With DFT-PBE, we obtain for tetragonal silver(II) oxide (AgO) (P42/mmc) (remark: without LO-TO splitting) a highest-frequency Γ mode without LO–TO splitting of 438 cm^-1.

With MACE-MPA-0 (machine-learned potential), we obtain for tetragonal CuLaPS (P4/nmm) a lowest zone-center optical phonon frequency (negative if imaginary) of 66.03 cm^-1.

With r2SCAN+rVV10, we obtain for cubic rubidium auride (RbAu) (Pm-3m) (at the lattice parameters of CsAu) a bulk modulus K of 10 GPa.

With DFT (LDA), we obtain for monoclinic O4PbSn3 (Cm) (under 2 GPa) a V/N of 16 Å^3/atom.

Calculations on rhombohedral Al2C3Hf5 (R-3m) (at the lattice parameters of Ti5Al2C3) with DFT-PBEsol yield an electronic DOS in a window of about ±0.2 eV centered on the Fermi energy of 0.307 states/eV per atom.

Calculations on rhombohedral ordered In0.5Al0.5N (R-3m) with DFT-PBE yield a lattice constant a of 3.103 Å, a c of 15.42 Å, a mass density of 6.579 g/cm3 and an average nearest-neighbour interatomic distance of 2.158 Å.

Calculations on trigonal AlAsGa2Li2 (P3m1) with DFT-PBEsol yield an enthalpy of formation of -0.3 eV/atom.

As measured, MoSe1.5Te0.5 (alloy, P63/mmc) has an optical gap of 1.42 eV (1 layer, photoluminescence peak). Calculations on trigonal ordered MoSe1.5Te0.5 (P3m1) (biaxial ε_∥ = -0.8%, (0001) plane) with GW (G0W0 from PBE) yield a calculated E_g^dir of 1.538 eV.

Calculations on orthorhombic Ba2FeO6V (Pmm2) (uniaxial [100] strain of -1.6%) with DFT-PBEsol yield a V/N of 12 Å^3/atom.

With rVV10, we obtain for an ultrathin sheet of ordered ZrS1.5Se0.5 an enthalpy of formation of -1.5 eV/atom.

Calculations on tetragonal Co4Hf5Ni (P4/mmm) with DFT-PBE yield a net magnetic moment μ of 0.3 μ_B/atom.

With DFT-PBE, we obtain for Ga3ScAl2N6 (P31m) (+1% biaxial strain in the (0001) plane, other dimensions held) an electron effective mass m* of 0.23 mₑ.

With SevenNet-l3i5 (machine-learned potential), we obtain for orthorhombic Hf3O8Sn (Amm2) a V/N of 12 Å^3/atom.

Calculations on an ultrathin sheet of ordered W0.5Mo0.5S2 (+1% in-plane uniaxial strain perpendicular to the shortest lattice vector) with HSE06@PBE yield a calculated bandgap of 2.2 eV.

When unstrained TaNO (C2/m) is measured, the optical gap is 2.15 eV (roughly, at an unstated temperature). With RPBE, we obtain for TaNO (C2/m) (+1.6% uniaxial strain along [100]) a calculated bandgap of 2.3 eV.

With DFT-PBEsol, we obtain for cubic CsKTe (F-43m) (at the lattice parameters of CsKSe) a calculated bandgap of 2.1 eV.

With SevenNet-l3i5 (machine-learned potential), we obtain for trigonal ordered In0.25Ga0.25Al0.5N (P3m1) a V/N of 12 Å^3/atom.

With DFT-PBE, we obtain for orthorhombic ordered InTe0.75S0.25 (Cmmm) a V/N of 32 Å^3/atom.

Calculations on rhombohedral zinc silicon nitride (ZnSiN2) (R3m) (biaxial ε_∥ = -0.8%, (0001) plane) with DFT-PBE yield a lattice constant a of 3.064 Å, a c of 15.73 Å, a mass density of 4.730 g/cm3, an average nearest-neighbour interatomic distance of 1.788 Å, a smallest first-neighbour distance of nitrogen of 1.661 Å and a maximum first-shell N–neighbour separation r_max of 2.123 Å.

With DFT-PBE, we obtain for NiZnGa4 (C2/m) (-1.5% biaxial strain in the (001) plane) an electronic DOS in a window of about ±0.2 eV centered on the Fermi energy of 0.318 states/eV per atom.

In the lab, unstrained GeV3 (Pm-3n) shows a volume of 13.48 Å³/atom (diffraction). With DFT-PBEsol, we obtain for A15 GeV3 (Pm-3n) (uniaxial [111] strain of +2%) a V/N of 13 Å^3/atom.

With MACE-MPA-0 (machine-learned potential), we obtain for KLiBi2O6 (R32) (remark: without LO-TO splitting) a highest-frequency Γ mode without LO–TO splitting of 644 cm^-1.

Calculations on trigonal ordered Cd0.5Zn0.5S (P3m1) (under biaxial strain of +3% in the (0001) plane, other dimensions fixed) with DFT-PBEsol yield a hole effective mass m_h* harmonically averaged over directions of 0.365 mₑ, a strain energy of 16.44 meV atom⁻¹ and an avg. in-plane stress (+ = tension) of 3.983 GPa.

With TPSS, we obtain for monoclinic HfS8Sn3 (C2/m) (biaxial ε_∥ = +1.5%, (100) plane) a calculated bandgap of 0.5 eV.

Calculations on a sheet of CuSe (on the lattice of FeSe) with DFT-PBE yield an electronic DOS in a window of about ±0.2 eV centered on the Fermi energy of 0.626 states/eV per atom.

Calculations on Sc5N4P (I4/m) with PET-MAD-S 1.6 (machine-learned potential) yield a shear modulus (VRH average) of 131.6 GPa, a VRH Young's modulus of 309.4 GPa, an elastic stiffness coefficient c11 of 347.4 GPa, an elastic stiffness coefficient c12 of 89.08 GPa, an elastic stiffness coefficient c13 of 62.50 GPa and an elastic stiffness coefficient c33 of 313.8 GPa.

With DFT (LDA), we obtain for orthorhombic ordered Hf0.75Ti0.25O2 (Cmmm) a V/N of 11 Å^3/atom.

With DFT-PBEsol, we obtain for MgZn3O4 (P3m1) (-1.2% biaxial strain in the (0001) plane) a lattice constant a of 3.212 Å, a c of 20.98 Å, a mass density of 5.037 g/cm3, an average nearest-neighbour interatomic distance of 1.964 Å, a smallest first-neighbour distance of oxygen of 1.951 Å and a maximum first-shell O–neighbour separation r_max of 1.977 Å.

With DFT-PBE, we obtain for trigonal C2GePb3 (P3m1) (uniaxial [0001] strain of +3%) a calculated bandgap of 0.0 eV.

Calculations on trigonal HfMo2ReS8 (P3m1) (uniaxial [0001] strain of -4.5%) with DFT (LDA) yield an electronic DOS in a window of about ±0.4 eV centered on the Fermi energy of 0.289 states/eV per atom and a maximum site-projected spin moment of 0.000 μB.

Calculations on cubic perovskite lanthanum aluminate (uniaxial [111] strain of -1.5%) with SevenNet-l3i5 (machine-learned potential) yield a lowest zone-center optical phonon frequency (negative if imaginary) of 119.8 cm^-1.

With MACE-MPA-0 (machine-learned potential), we obtain for cubic CuInIr4O8 (F-43m) a bulk modulus K of 133 GPa.